Simulation summary

r2SCAN+rVV10 run on K4Ag(CN2)2Br (Immm, orthorhombic) finished: magnetization M = 0.00 μB/atom
HSE06 run on Bi2O2(TeO3) (Aem2) finished: calculated minimum direct energy gap = 3.14 eV, calculated E_gap with SO coupling = 3.07 eV; vs measured: band gap 3.21 eV
DD-RSH-CAM with spin-orbit coupling run on Ca3MgTe4O16 (P2, monoclinic) finished: calculated band gap = 6.14 eV
r²SCAN run on Li3NbS4 (P-43m, cubic) finished: ΔH_f = -1.31 eV atom⁻¹
r2SCAN+rVV10 run on Li7BiS2 (Pnma, orthorhombic) finished: elastic shear modulus = 30 GPa, modulus of elasticity in tension = 70 GPa
HSE06 run on AcInO3 (R3c) finished: calculated minimum direct energy gap = 3.97 eV, calculated E_gap with SO coupling = 3.95 eV
r²SCAN run on Hf2GeSiO8 (I-4, tetragonal), interstitial hydrogen atom finished: single-atom hydrogen binding energy in the host = -2.93 eV, volume change on inserting one H atom = 8.0 Å³, ΔM_tot of the cell on adding one H atom = 1 μ_B
r2SCAN+rVV10 run on In4SnTe4 (Pa-3, cubic) finished: D_calc = 5.93 g/cm^3, energy above the convex hull of competing phases = 16 meV per atom, cohesion energy = 3.05 eV atom⁻¹
r²SCAN run on (110)-oriented Y2RuIr surface (Fm-3m, cubic) finished: surface formation energy = 1.76 J/m^2
r²SCAN run on AgCu4Pt3O8 (P2/m, monoclinic) finished: ΔH_f = -0.62 eV atom⁻¹
r²SCAN run on Gd5Lu3O12 (R-3) finished: elastic shear modulus = 64 GPa, modulus of elasticity in tension = 167 GPa
r²SCAN run on Hf26Ta4W2C19N13 (P4/mmm, tetragonal) finished: ΔH_f = -1.34 eV atom⁻¹
r²SCAN run on (0001)-oriented Sc4TlPbB6 surface (P3m1, trigonal) finished: surface formation energy = 0.42 J/m^2
r²SCAN run on Pd4Al (I4/m) finished: magnetization M = 0.00 μB/atom
PBEsol run on (100)-oriented iridium monoboride surface (Cmcm, orthorhombic) finished: E_vac − E_F = 4.69 eV
r²SCAN run on Hf3Tl2C2 (C2/m, monoclinic) finished: ΔH_f = -0.65 eV atom⁻¹